Computed values

Calculations on GaBNSb (P3m1) with vdW-DF-cx yield a theoretical energy gap of 0.0 eV.

With HSE06, we obtain for a (100)-oriented HfThSi2O8 surface (No. 119) (10.3 Å slab) a theoretical energy gap of 5.8 eV.

With HSE03, we obtain for a (001)-oriented rock-salt PbSe surface (9.2 Å slab) a theoretical energy gap of 1.1 eV. As measured, bulk PbSe (NaCl type, Fm-3m) has a band gap of 0.26 eV (at L).

With PBEsol, we obtain for a (11-20)-oriented RuCoCu2 surface (No. 156) (6.4 Å slab) a theoretical energy gap of 0.0 eV.

With HSE06, we obtain for KCaCO3F (No. 187) a theoretical energy gap of 6.2 eV.

Calculations on a thin film exposing the (100) face of GaAl2As3 (thickness ≈ 8 Å, indexed as {110} in the underlying cubic cell, P substituted for the outermost As) with revPBE yield a theoretical energy gap of 1.3 eV.

Calculations on a (11-20)-oriented CuPt-ordered Ga0.5Al0.5As surface (6.0 Å slab) with HSE06@PBE yield a theoretical energy gap of 0.8 eV.

Calculations on a thin film exposing the (11-20) face of ordered Mg0.5Zn0.5Se (thickness ≈ 8 Å, indexed as {110} in the underlying cubic cell, Te substituted for the outermost Se) with HSE06+D3(BJ)-ATM yield a theoretical energy gap of 3.2 eV.

With LDA, we obtain for 1T-VS2 a theoretical energy gap of 0.0 eV.

With GW (G₀W₀@PBE), we obtain for antifluorite K2PtCl6 a theoretical energy gap of 4.0 eV.

With r2SCAN, we obtain for a (0001)-oriented beta-Si3N4 surface (No. 176) (7.3 Å slab) a theoretical energy gap of 2.3 eV. In the lab, bulk Si3N4 (amorphous) shows a band gap of 5.0 eV (298 K).

Calculations on WC-type MoN with RPBE yield a theoretical energy gap of 0.0 eV. In the lab, MoN (P63mc) shows a band gap of 0 eV (a metal, no gap).

With PBE0, we obtain for Cs4Sn3PbI12 (Pm) a theoretical energy gap of 3.5 eV.

Calculations on SiSb2O7 (P63/m) with HSEsol yield a theoretical energy gap of 3.7 eV.

With r2SCAN, we obtain for the (11-20) surface of HfSiC2 (P3m1) (6.7 Å film) a theoretical energy gap of 1.4 eV.

With LDA, we obtain for SrZrO3 (No. 74) a theoretical energy gap of 3.5 eV.

With r2SCANh, we obtain for ordered ZnSe0.25S0.75 (No. 215) a theoretical energy gap of 3.1 eV.

Calculations on a (010)-oriented InGa2N3 surface (No. 44) (10.0 Å slab) with HSE06@PBE yield a theoretical energy gap of 1.8 eV.

With HSE06@PBE, we obtain for a sheet of HfSSe (P3m1) (2 layers) a theoretical energy gap of 1.5 eV.

With PBEsol, we obtain for Na2TaNbO6 (R3) a theoretical energy gap of 2.7 eV.

With HSE06@PBE, we obtain for a thin film exposing the (100) face of In3PAsSb (t_film ≈ 9 Å, surface ∥ parent {100}_tet) a theoretical energy gap of 1.1 eV.

Calculations on InAlPAs (P3m1) with HSE06 yield a theoretical energy gap of 1.4 eV.

With AM05, we obtain for Ca3MgF8 (No. 221) a theoretical energy gap of 6.6 eV.

Calculations on hexagonal Na3Sb (P63/mmc) with GW (G₀W₀@PBE) yield a theoretical energy gap of 1.0 eV. When Na3Sb (P63/mmc) is measured, the band gap is 1.1 eV (hexagonal, n-type photocathode).